formula & space group & case & method & result & experiment \\
\hline
PdTeSe & P3m1, trigonal & - & PBEsol & lattice parameter along the a axis 3.907 angstrom; c-axis lattice parameter 4.865 angstrom; crystal density 8.079 g/cm3; average nearest-neighbor distance 2.604 angstrom; minimum interatomic distance 2.572 angstrom & - \\
In$_{4}$GaAs$_{5}$ & Cm, monoclinic & - & r2SCAN & lattice parameter along the a axis 7.382 angstrom; b-axis lattice constant 4.264 angstrom; c-axis lattice parameter 17.56 angstrom & - \\
Pb2SnS3 & P-3m1 & - & PBEsol & lattice parameter along the a axis 4.132 angstrom; c-axis lattice parameter 10.13 angstrom & - \\
InGa$_{4}$As$_{5}$ & I$\bar{4}$, tetragonal & - & PBEsol & lattice parameter along the a axis 9.078 angstrom; c-axis lattice parameter 5.748 angstrom & - \\
Au3Cu & - & (111) film, about 9 Å thick & PBEsol & lattice parameter along the a axis 5.619 angstrom; average nearest-neighbor distance 2.747 angstrom; distance between the outermost atomic planes 6.925 angstrom & - \\
fluorite-type CoSi2 & Fm-3m & - & PBEsol & lattice parameter along the a axis 5.311 angstrom & a = 5.365 Å \\
Ba$_{2}$ZrSnO$_{6}$ & P4/mmm, tetragonal & - & r2SCAN & lattice parameter along the a axis 4.182 angstrom; c-axis lattice parameter 8.301 angstrom & - \\
niobium indium carbide MAX phase & - & substitutional Cd on the In site ($\mathrm{Cd_{In}}$), with 12.5% cadmium & r2SCAN & lattice parameter along the a axis 3.185 angstrom; c-axis lattice parameter 14.43 angstrom; mean dopant–neighbour distance over the 12 closest atoms 3.117 angstrom; lattice volume change on a per-atom basis 0.054 % & - \\
Ta$_{3}$Pb & Pm$\bar{3}$n, cubic & substitutional Zr on the Ta site ($\mathrm{Zr_{Ta}}$), site fraction 1/24 & PBEsol & lattice parameter along the a axis 5.321 angstrom; mean dopant–neighbour distance over the 14 closest atoms 3.120 angstrom; lattice volume change on a per-atom basis 0.685 % & - \\
Cu2MnSnS4 & Fmm2 & - & PBE & lattice parameter along the a axis 7.792 angstrom; b-axis lattice constant 7.793 angstrom; c-axis lattice parameter 10.89 angstrom; crystal density 4.309 g/cm3; average nearest-neighbor distance 2.349 angstrom; mean interatomic distance between manganese and its 4 nearest neighbouring atoms 2.397 angstrom & Cu2MnSnS4 (tetragonal, I-42m): density 4.343 g/cm³ (X-ray density) \\
Cu2S & I41/amd & Cl substituting for S, under +0.75% of biaxial strain in the (001) plane, 1 in 8 & PBEsol & lattice parameter along the a axis 6.906 angstrom; c-axis lattice parameter 3.747 angstrom; mean dopant–neighbour distance over the 4 closest atoms 2.342 angstrom; lattice volume change on a per-atom basis 0.639 % & - \\
PbSi$_{2}$Ge$_{3}$ & Cm, monoclinic & - & PBEsol & lattice parameter along the a axis 7.105 angstrom; b-axis lattice constant 12.23 angstrom; c-axis lattice parameter 4.054 angstrom; crystal density 5.525 g/cm3; average nearest-neighbor distance 2.444 angstrom; mean interatomic distance between lead and its 4 nearest neighbouring atoms 2.697 angstrom & - \\
Fe$_{6}$Co$_{5}$Ni & Pmmm, orthorhombic & - & PBE & lattice parameter along the a axis 2.855 angstrom; b-axis lattice constant 5.692 angstrom; c-axis lattice parameter 8.507 angstrom & - \\
Zr3SiO8 & Cmmm & - & r2SCAN & lattice parameter along the a axis 6.628 angstrom; b-axis lattice constant 6.645 angstrom; c-axis lattice parameter 6.261 angstrom & - \\
Zr2NbCN2 & Imm2 & O substituting for N (site 1 of 2), 25% O & r2SCAN & lattice parameter along the a axis 3.226 angstrom; b-axis lattice constant 4.610 angstrom; c-axis lattice parameter 9.673 angstrom; mean dopant–neighbour distance over the 6 closest atoms 2.390 angstrom; lattice volume change on a per-atom basis 0.695 % & - \\
As$_6$B$_5$Ga & Pmm2 & Zn replacing B (site 3 of 3), site fraction 1/10 & r2SCAN & lattice parameter along the a axis 3.478 angstrom; b-axis lattice constant 10.65 angstrom; c-axis lattice parameter 5.055 angstrom; mean dopant–neighbour distance over the 4 closest atoms 2.347 angstrom; lattice volume change on a per-atom basis 3.907 % & - \\
ZrTiC$_{2}$ & R$\bar{3}$m, rhombohedral & substitutional W on the Ti site ($\mathrm{W_{Ti}}$), with 14.3% tungsten & r2SCAN & lattice parameter along the a axis 3.204 angstrom; c-axis lattice parameter 15.67 angstrom; mean dopant–neighbour distance over the 6 closest atoms 2.194 angstrom; lattice volume change on a per-atom basis -0.321 % & - \\
BaSn$_{3}$ & P6$_{3}$/mmc, hexagonal & - & LDA & lattice parameter along the a axis 7.141 angstrom; c-axis lattice parameter 5.333 angstrom; crystal density 6.958 g/cm3; average nearest-neighbor distance 3.183 angstrom; mean interatomic distance between tin and its 10 nearest neighbouring atoms 3.319 angstrom & a = 7.228, c = 5.469 Å (120 K, diffraction) \\
SnGeSb$_{2}$ & R3m, rhombohedral & - & PBEsol & lattice parameter along the a axis 4.846 angstrom; c-axis lattice parameter 18.48 angstrom & - \\
NaAlI4 & Pnma & - & r2SCAN & lattice parameter along the a axis 14.92 angstrom; b-axis lattice constant 8.219 angstrom; c-axis lattice parameter 8.237 angstrom & a = 15.051, b = 8.13, c = 8.098 Å (diffraction, on the paper's own axes) \\
TiSn$_{2}$NbS$_{8}$ & P3m1, trigonal & - & PBE+D3(BJ) & lattice parameter along the a axis 3.512 angstrom; c-axis lattice parameter 22.86 angstrom & - \\
InAl$_{2}$P$_{3}$ & I$\bar{4}$m2, tetragonal & - & PBEsol & lattice parameter along the a axis 3.961 angstrom; c-axis lattice parameter 16.81 angstrom; crystal density 3.296 g/cm3; average nearest-neighbor distance 2.401 angstrom; mean interatomic distance between indium and its 4 nearest neighbouring atoms 2.519 angstrom & - \\
IrCo$_{2}$NiAl$_{4}$ & Pmmm, orthorhombic & substitutional Cu on the Co site ($\mathrm{Cu_{Co}}$) (site 1 of 2), with 12.5% copper & PBEsol & lattice parameter along the a axis 2.900 angstrom; b-axis lattice constant 5.757 angstrom; c-axis lattice parameter 5.787 angstrom; mean dopant–neighbour distance over the 8 closest atoms 2.475 angstrom; lattice volume change on a per-atom basis 0.785 % & - \\
In$_{2}$GaSbAs$_{2}$ & P3m1, trigonal & substitutional Ge on the Ga site ($\mathrm{Ge_{Ga}}$) (next to 3 As and 1 Sb), site fraction 1/6 & r2SCAN & lattice parameter along the a axis 4.344 angstrom; c-axis lattice parameter 21.22 angstrom; mean dopant–neighbour distance over the 4 closest atoms 2.665 angstrom; lattice volume change on a per-atom basis 0.701 % & - \\